Simulation summary

InBr2I (space group P-1, no. 2) (at a pressure of 2 GPa) was studied in HSE06+D3(BJ), where its volume equals 31.1 Å³/atom.

Within SCAN+rVV10, Pd3PtS8 (space group P-3m1, no. 164) is found to have a volume of 18.4 Å³/atom.

Within HSE06, CsLiMnTe2 (space group I-4m2) (-1.6% biaxial strain in the (001) plane) (remark: not the ground state) is found to have a volume of 32.8 Å³/atom.

half-Heusler YPdSb (space group F-43m) (-3.6% biaxial strain in the (001) plane) was studied in PBEsol, where its volume equals 22.1 Å³/atom.

Within HSE06, Zr6C2O (space group P-31m, no. 162) is found to have a volume of 16.8 Å³/atom.

Within PBEsol, SrPb4Se4S (space group Immm) is found to have a volume of 28.2 Å³/atom.

BaSrSi4 (space group F-43m) was studied in PBEsol, where its volume equals 22.5 Å³/atom.

VRh (space group P2/m, no. 10) ((001)-plane biaxial strain: +2%) was studied in r2SCAN, where its volume equals 13.7 Å³/atom. In the lab, unstrained VRh (P4/mmm) shows a volume of 13.58 Å³/atom (diffraction).

Within HISS, Ru2C (space group Pnnm, no. 58) is found to have a volume of 10.9 Å³/atom.

YMn2Ge2 (space group I4/mmm) was studied in LDA, where its volume equals 15.7 Å³/atom.

Within PET-OMat-S (machine-learned potential), GaAl2BN4 (space group I-4, no. 82) (at a pressure of 6 GPa) is found to have a volume of 9.3 Å³/atom.

Within r2SCAN, LiTiRhGe (space group F-43m, no. 216) is found to have a volume of 13.6 Å³/atom.

Zr2FeIn (space group P4/mmm, no. 123) was studied in optB86b-vdW, where its volume equals 18.9 Å³/atom.

Ta2NiAl3 (space group P63/mmc, no. 194) was studied in SevenNet-l3i5 (machine-learned potential), where its volume equals 14.8 Å³/atom.

Pb7S5Se2 (space group R-3m, no. 166) was studied in r2SCAN, where its volume equals 27.4 Å³/atom.

Within HSE06, FeRhCoSi (space group F-43m, no. 216) is found to have a volume of 12.4 Å³/atom.